compound	symmetry	case	theory	remark	magnetic moment [μB per atom]	expt.
iron vanadate-II	-	+0.75% shear deformation between [001] and [010]	DFT (r2SCAN)	not the ground state	0.8	-
Hf3FeSi3	Pnma	-	DFT (PBE)	-	0.0	-
CoGa	R-3m	-	DFT (PBE)	-	0.4	-
MnFeB8	P2/m	ε = -3% along [001], all other strain components zero	DFT (PBE)	-	0.0	-
Co2NiC	I-42m	-	DFT (PBE)	-	0.6	-
RbCu2FeF6	Fm-3m	-	DFT (r2SCAN)	-	0.5	-
K3NaCrCl6	R-3m	-	DFT (PBEsol)	-	0.4	-
Fe2Ru3Ni3	Pmmm	ε = +2.4% along [010], all other strain components zero	DFT (PBEsol)	-	0.8	-
MgCoO2	Pmn21	+2% biaxial strain in the (010) plane	PBE+U	-	0.8	-
FeNiB	Fmmm	+1.5% uniaxial strain parallel to [001]	DFT (PBE)	-	0.6	-
NiMn	P4/mmm	on the lattice of NiPt	DFT (PBEsol)	-	2.1	-
Ir2CoSn7	I4/mmm	-	DFT (PBE)	-	0.0	-
NaMo2O4	Fd-3m	-	DFT (PBE)	not the ground state	0.4	-
spinel CuCr2Se4	-	-	hybrid DFT (HSE06)	-	0.8	saturation moment per atom = 0.68 μB (5 K, magnetometry)
MgFeO3	R-3	-1% uniaxial strain parallel to [0001]	DFT (LDA)	-	0.4	-
α-bismuth ferrite	-	ε = +2% along [0001], all other strain components zero	DFT (PBEsol)	-	0.0	BiFeO3 (perovskite): saturation moment per atom = 0.01 μB (in a saturating field, 5 K, weak ferromagnetism of canted antiferromagnet, epitaxial film, SQUID magnetometry)